Within GFN1-xTB (tight binding), rhombohedral ordered PbSe0.8Te0.2 [R-3m] is found to have a C44 of 105.3 GPa, a Poisson's ratio (Hill) of 0.284, a longitudinal acoustic velocity (polycrystalline average) of 4.212 km s⁻¹, a transverse wave speed c_T in a polycrystalline solid of 2.314 km s⁻¹ and an elastic-constant Debye temperature T_D of 256.8 K.

Within LDA, cubic AlLiK2H6 (at 3 GPa) (remark: without LO-TO splitting) is found to have a top zone-centre optical mode of 1574 1/cm.

tetragonal PtPd2Fe [P4/mmm] was studied in SevenNet-l3i5 (machine-learned potential), where its cell volume per atom equals 14.8 Å3/atom.

orthorhombic BiCoS [Pmn21] was studied in TM, where its enthalpy of formation equals -0.27 eV atom⁻¹.

CdGe2Cl6 [C2/m] was studied in r2SCAN+rVV10+SOC, where its enthalpy of formation equals -1.07 eV atom⁻¹.

cubic ZnCo2Nb [Fm-3m] (+2.4% biaxial strain in the (001) plane, other dimensions held) was studied in PET-OMat-S (machine-learned potential), where its elastic strain energy equals 17.24 meV atom⁻¹ and its mean in-plane stress σ_∥ (positive = tensile) equals 8.350 GPa.

LiCuInGaTe4 [I-4] was studied in PBEsol, where its bulk modulus B_0 equals 39 GPa.

rhombohedral ordered Sr0.5Ca0.5O [R-3m] (-4.5% biaxial strain in the (11-20) plane, other dimensions held) was studied in AM05, where its elastic strain energy equals 53.49 meV atom⁻¹ and its mean in-plane stress σ_∥ (positive = tensile) equals -13.76 GPa.

Within PBEsol, LuScAs2O8 [I-4m2] is found to have a lowest ω_opt(Γ) (< 0 if imaginary) of 84.15 1/cm, an orientationally averaged electronic relative permittivity ε_r,∞ of 3.972, a mean long-wavelength refractive index of 1.993 and an extraordinary minus ordinary refractive index of 0.159.

monoclinic MgSb2O6 [C2/m] was studied in HSE06, where its enthalpy of formation equals -1.58 eV atom⁻¹. When MgSb2O6 (bystromite (tetragonal), P42/mnm) is measured, the formation enthalpy is -1743 kJ/mol (powder, 298.15 K, high-temperature oxide melt solution calorimetry).

trigonal AuWTi [P-3m1] was studied in PBEsol, where its cell volume per atom equals 15.9 Å3/atom.

Within HSE06, cubic Ag3V [Pm-3m] (on the lattice of VPd3) (remark: without LO-TO splitting) is found to have a top zone-centre optical mode of 258 1/cm.

Zr2S2SeTe [P3m1] was studied in HSE06+D3(BJ), where its lowest ω_opt(Γ) (< 0 if imaginary) equals 34.67 1/cm.

rhombohedral YCd2SbO6 [R3] was studied in GW (G0W0 from r2SCAN), where its computed band-gap energy equals 3.60 eV.

rutile IrO2 (-1% uniaxial strain along [100]) was studied in PBEsol, where its near-Fermi-level density of states (DOS, window half-width ≈ 0.2 eV) equals 0.474 states/eV per atom, its unscreened plasma energy averaged over polarisation directions equals 3.953 eV, its orientationally averaged ρλ figure of merit equals 11.84 10⁻¹⁶ Ω m², its elastic strain energy equals 0.308 meV atom⁻¹ and its uniaxial normal stress (compression negative) equals -0.952 GPa.

K2LiP [R3m] was studied in r²SCAN (remark: doubtful), where its directionally averaged hole effective mass (harmonic mean) equals 0.618 m₀.